Simulation summary

ordered SnSe$_{0.75}$S$_{1.25}$, sheet by DFT-PBE → mean distance to the nearest neighbour 2.636 Å, height between the outermost atoms 3.274 Å, lattice constant a 7.528 Å, lattice constant b 13.02 Å, mean distance from Se to its 3 nearest neighbours 2.721 Å, mean distance from S to its 3 nearest neighbours 2.613 Å
zinc-blende ZnTe(110) surface, film 10.9 angstroms in thickness by WC → ionization energy 5.2 eV; vs experiment: ionisation energy = 5.76 eV ((110) face)
HfGe$_{2}$SiO$_{8}$ (Pmmm, orthorhombic) by DFT-PBEsol → formation energy -2.4 eV per atom
2H-WTe$_{2}$ (P6$_{3}$/mmc, hexagonal), sheet, layer count 3 by rVV10 → electron affinity 3.8 eV
PbHfO3 (Pbam), Al substituting for Pb (4-fold site), 1 in 8 by DFT-PBE (remark: doubtful: it includes the strain energy of another functional's geometry) → substitution energy -0.6 eV
indium gallium sulfide In$_{2}$GaS$_{4}$ (P3m1, trigonal), sheet, 1 monolayer by PBEsol+D3(BJ) (remark: doubtful: it includes the strain energy of another functional's geometry) → formation energy -0.5 eV per atom
sodium rhenium oxide NaReO$_{4}$ (C2/c, monoclinic), neutral H interstitial, supercell of 24 atoms by DFT-PBEsol (remark: doubtful: it relaxed to a cell whose proportions differ from the given one's by over 8%) → net spin moment of the cell 1 μB, largest spin moment on one atom 0.550 μB
GaAl3As3Bi (R3m), (11-20) surface, 10.3 Å film by hybrid DFT (HSE06) → electron affinity 4.1 eV
hP12-WB2 (P63/mmc), neutral B interstitial, 48-atom cell by DFT-PBE → density of states within about 0.4 eV of the Fermi level 0.274 states/eV per atom
ordered W$_{0.5}$Mo$_{0.5}$O$_{3}$ (P4mm, tetragonal), Nb incorporated on the W sublattice, 1/4 substitution by DFT-PBE (remark: doubtful: it includes the strain energy of another functional's geometry) → substitution energy -0.1 eV
TiNiGeV (Pmn21), (100) surface, 6.3 Å film by DFT-PBEsol → surface energy 2.0 J/m²
InGa3Sb3As (Amm2) by PET-OMat-S (machine-learned potential) → shear modulus (Hill average) 26.14 GPa, Young's modulus (Hill average) 65.56 GPa, highest zone-centre vibration of the computed cell 217.9 cm⁻¹, energy of mixing from InGa3Sb4 and InGa3As4 in the Amm2 structure -2.481 meV/atom, Poisson's ratio (Hill average) 0.254, Vickers hardness (empirical estimate) 3.947 GPa
HgBe$_{3}$S$_{2}$Se$_{2}$(11$\bar{2}$0) surface (R3m, rhombohedral), film 9.1 angstroms in thickness by DFT-PBEsol → mean distance to the nearest neighbour 2.169 Å, distance between the film's outermost nuclei 8.896 Å, shortest distance between two atoms 2.012 Å
ordered YAlGe$_{0.5}$Si$_{0.5}$ (Amm2, orthorhombic) by SevenNet-0 (machine-learned potential) → lowest optical phonon at the zone centre (negative if imaginary) 99.02 cm⁻¹
zinc-blende SiC(110) surface, H-terminated 4.6 Å slab by DFT-PBEsol → distance between the film's outermost nuclei other than H 3.053 Å, shortest distance between two atoms other than H 1.868 Å
ordered Zr$_{0.5}$Ti$_{0.5}$N(11$\bar{2}$0) surface (R$\bar{3}$m, rhombohedral), film 4.7 angstroms in thickness by PET-MAD-S 1.6 (machine-learned potential) → surface energy 3.0 J/m²
brucite H$_{2}$MgO$_{2}$ (P$\bar{3}$m1, trigonal), neutral H-site vacancy, supercell of 45 atoms by DFT (LDA) → net spin moment of the cell 1 μB, largest spin moment on one atom 0.605 μB
ordered ScSbSe$_{0.5}$Te$_{2.5}$(010) surface (Cm, monoclinic), film 8.0 angstroms in thickness by DFT-PBEsol → theoretical band gap 0.3 eV
titanium silicide TiSi (Cmmm, orthorhombic), (010)-oriented surface, film 8.3 angstroms in thickness by PW91 → density of states within about 0.2 eV of the Fermi level 0.846 states/eV per atom
ordered Hf$_{0.5}$Ti$_{0.5}$C (R$\bar{3}$m, rhombohedral), neutral N interstitial, 28 atoms per supercell, pure elements as reference by DFT-PBE → formation energy 3.0 eV
A15 Mo$_{3}$Si, neutral O interstitial, supercell of 32 atoms, under molybdenum-rich conditions by MS2 (remark: doubtful: it includes the strain energy of another functional's geometry) → formation energy 1.3 eV
Y3SbAs2 (Immm) by DFT (r2SCAN) (remark: doubtful: it includes the strain energy of another functional's geometry) → formation energy -1.7 eV per atom
yttrium cobalt boride YCo$_{4}$B (P6/mmm, hexagonal), Hf incorporated on the Y sublattice (20-fold site), 1/6 substitution by DFT-PBEsol → substitution energy -0.2 eV
cesium thallium tin fluoride CsTlSnF$_{6}$ (P3m1, trigonal) by DFT (r2SCAN) (remark: doubtful) → electron effective mass 1.40 electron masses